Computed values

* Fe3Sb [Pm-3m, no. 221]: PBE density 8.355 g/cm³, mean distance to the nearest neighbour 2.729 Å, lattice constant a 3.860 Å, mean distance from the Sb site to its 12 nearest neighbours 2.729 Å
* AlInGa2O6 [R3, no. 146]: PBEsol density 6.168 g/cm³, mean distance to the nearest neighbour 1.937 Å, lattice constant a 5.078 Å, lattice constant c 13.64 Å, mean distance from the Al site to its 6 nearest neighbours 1.932 Å
* TiMn4Al8 [I4/mmm, no. 139]: PBE density 4.407 g/cm³, mean distance to the nearest neighbour 2.540 Å, lattice constant a 8.637 Å, lattice constant c 4.884 Å, mean distance from the Ti site to its 20 nearest neighbours 3.117 Å
* AlGaN2 [P-6m2, no. 187]: PBE+D3(BJ) density 3.429 g/cm³, mean distance to the nearest neighbour 1.824 Å, lattice constant a 3.160 Å, mean distance from the Ga site to its 3 nearest neighbours 1.824 Å
* Pb2SSe [P4/mmm]: PBEsol density 8.050 g/cm³, mean distance to the nearest neighbour 3.002 Å, lattice constant a 4.249 Å, lattice constant c 6.004 Å, shortest distance from Pb to another atom 3.002 Å
* Sn2S3Se [Pm, no. 6]: PBE+D3(BJ) density 4.921 g/cm³, mean distance to the nearest neighbour 2.604 Å
* Pt2InSb [P21/m, no. 11]: PBE density 13.07 g/cm³, mean distance to the nearest neighbour 2.750 Å, lattice constant a 5.480 Å, lattice constant b 5.283 Å, lattice constant c 5.551 Å, β of the conventional cell 97.75 °
* W2SeTe3 [P-3m1]: rVV10 density 9.096 g/cm³, mean distance to the nearest neighbour 2.708 Å, lattice constant a 3.534 Å, lattice constant c 28.01 Å
* sylvite (KCl): PBEsol density 2.030 g/cm³, mean distance to the nearest neighbour 3.124 Å, lattice constant a 6.248 Å, mean distance from the K site to its 6 nearest neighbours 3.124 Å [measured: density 1.99 g/cm³ (300 K), a = 6.293 Å (sylvite)]
* hcp Cr: PBE density 7.247 g/cm³, mean distance to the nearest neighbour 2.485 Å, lattice constant a 2.485 Å, lattice constant c 4.456 Å, shortest distance from Cr to another atom 2.485 Å [measured: Cr (bcc, Im-3m): density 7.1 g/cm³ (293 K)]
* NbRh [P4/mmm, no. 123]: PBE density 10.25 g/cm³, mean distance to the nearest neighbour 2.800 Å, lattice constant a 2.863 Å, lattice constant c 3.869 Å, mean distance from the Rh site to its 12 nearest neighbours 2.821 Å [measured: a = 2.842, c = 3.809 Å (diffraction)]
* Ge5S8Se2 [P-3m1]: PBE+D3(BJ) density 4.329 g/cm³, mean distance to the nearest neighbour 2.439 Å, lattice constant a 3.446 Å, lattice constant c 29.00 Å, mean distance from the Ge site to its 6 nearest neighbours 2.446 Å
* rock salt AgCl: r²SCAN density 5.595 g/cm³, mean distance to the nearest neighbour 2.771 Å, lattice constant a 5.541 Å, shortest distance from Ag to another atom 2.771 Å [measured: density 5.56 g/cm³ (cerargyrite, given as specific gravity), a = 5.549 Å (chlorargyrite)]
* TaNbN2 [Pc]: PBEsol density 11.76 g/cm³, mean distance to the nearest neighbour 2.203 Å, lattice constant a 4.083 Å, lattice constant b 4.084 Å, lattice constant c 5.503 Å, β of the conventional cell 111.8 °
* GeAs2S2Te2 [Imm2, no. 44]: r²SCAN density 5.082 g/cm³, mean distance to the nearest neighbour 2.423 Å, lattice constant a 5.427 Å, lattice constant b 5.728 Å, lattice constant c 11.39 Å, mean distance from the As site to its 6 nearest neighbours 2.821 Å
* Gd2SeP [R-3m, no. 166]: PBEsol density 7.573 g/cm³, mean distance to the nearest neighbour 2.824 Å, lattice constant a 4.019 Å, lattice constant c 19.96 Å, mean distance from the P site to its 6 nearest neighbours 2.792 Å
* PbSc2SnO6 [R32]: PBEsol density 6.576 g/cm³, mean distance to the nearest neighbour 2.040 Å, lattice constant a 5.639 Å, lattice constant c 14.08 Å, mean distance from the Sc site to its 6 nearest neighbours 2.112 Å
* Ca3MnReS7 [I4mm, no. 107]: PBEsol density 3.897 g/cm³, mean distance to the nearest neighbour 2.424 Å, lattice constant a 4.460 Å, lattice constant c 25.10 Å, mean distance from the S site to its first shell of neighbours 2.394 Å
* CrH2 [Fm-3m, no. 225]: PBE (remark: not the ground state) density 5.162 g/cm³, mean distance to the nearest neighbour 1.780 Å, lattice constant a 4.111 Å, mean distance from the Cr site to its 8 nearest neighbours 1.780 Å
* SiZr5N6 [C2/m, no. 12]: PBE density 6.789 g/cm³, mean distance to the nearest neighbour 2.134 Å, lattice constant a 14.04 Å, lattice constant b 3.156 Å, lattice constant c 6.456 Å, β of the conventional cell 103.7 °
* ScMg2Se3F [P-6m2]: PBEsol density 4.582 g/cm³, mean distance to the nearest neighbour 2.551 Å, lattice constant a 3.788 Å, lattice constant c 10.19 Å, mean distance from the Mg site to its 6 nearest neighbours 2.703 Å
* C14 Laves phase Fe2Nb [P63/mmc]: PBEsol (remark: doubtful) density 9.188 g/cm³, mean distance to the nearest neighbour 2.459 Å, lattice constant a 4.700 Å, lattice constant c 7.732 Å, mean distance from the Nb site to its 16 nearest neighbours 2.790 Å [measured: a = 4.835, c = 7.88 Å (C14)]
* BaZn2P2 [P-3m1, no. 164]: PBEsol density 5.130 g/cm³, mean distance to the nearest neighbour 2.597 Å, lattice constant a 4.099 Å, lattice constant c 7.340 Å, mean distance from the Zn site to its 4 nearest neighbours 2.464 Å
* Ti2MnFe [P4/mmm]: PBE density 6.550 g/cm³, mean distance to the nearest neighbour 2.571 Å, lattice constant a 2.967 Å, lattice constant c 5.947 Å, mean distance from the Fe site to its 8 nearest neighbours 2.571 Å
* TiHfS4 [P3m1, no. 156]: PBE+D3(BJ) density 4.851 g/cm³, mean distance to the nearest neighbour 2.477 Å, lattice constant a 3.495 Å, lattice constant c 11.47 Å, mean distance from the Hf site to its 6 nearest neighbours 2.514 Å
* MoTaS2Se2 [P3m1, no. 156]: PBE+D3(BJ) density 7.179 g/cm³, mean distance to the nearest neighbour 2.477 Å, lattice constant a 3.290 Å, lattice constant c 12.31 Å, mean distance from the Ta site to its 6 nearest neighbours 2.516 Å
* PbCO4 [I41md, no. 109]: PBE density 4.810 g/cm³, mean distance to the nearest neighbour 1.610 Å, lattice constant a 6.749 Å, lattice constant c 8.587 Å, mean distance from the C site to its 4 nearest neighbours 2.060 Å
* CrTeMoO9 [Amm2, no. 38]: PBE density 4.204 g/cm³, mean distance to the nearest neighbour 1.777 Å, lattice constant a 3.656 Å, lattice constant b 5.495 Å, lattice constant c 16.50 Å, mean distance from the Cr site to its 6 nearest neighbours 1.874 Å
* CdI2-type FeBr2: rev-vdW-DF2 density 4.917 g/cm³, mean distance to the nearest neighbour 2.603 Å, lattice constant a 3.676 Å, lattice constant c 6.224 Å, mean distance from the Fe site to its 6 nearest neighbours 2.603 Å [measured: density 4.64 g/cm³ (298 K), a = 3.78 Å]
* Cd2MnZnSe4 [Cm, no. 8]: PBE density 5.058 g/cm³, mean distance to the nearest neighbour 2.550 Å, lattice constant a 14.09 Å, lattice constant b 4.248 Å, lattice constant c 7.362 Å, β of the conventional cell 99.94 °
* YAgSeTe [R3m, no. 160]: PBE+D3(BJ) density 6.563 g/cm³, mean distance to the nearest neighbour 2.892 Å, lattice constant a 4.241 Å, lattice constant c 19.66 Å, mean distance from the Y site to its 6 nearest neighbours 2.961 Å
* VMn2AlO6 [R3, no. 146]: PBE (remark: not the ground state) density 4.729 g/cm³, mean distance to the nearest neighbour 1.919 Å, lattice constant a 5.036 Å, lattice constant c 13.61 Å, mean distance from the Mn site to its 6 nearest neighbours 2.067 Å